{"compound": "monoclinic Mg2Te3O8", "space_group": "C2/c", "method": "r2SCAN meta-GGA", "volume [Å³/atom]": 14.6}
{"compound": "BeSSe (Se content 24.6%)", "space_group": "F-43m", "system": "disordered solid solution", "method": "r2SCAN meta-GGA", "volume [Å³/atom]": 15.1}
{"compound": "LaTi0.5Rh0.5O3", "space_group": "Pnma", "system": "disordered solid solution", "method": "r2SCAN+U", "volume [Å³/atom]": 12.8}
{"compound": "cubic Mn7CaO12", "method": "r2SCAN+U", "volume [Å³/atom]": 10.1, "measured": "Mn7CaO12 (R-3): volume = 9.98 Å³/atom (diffraction)"}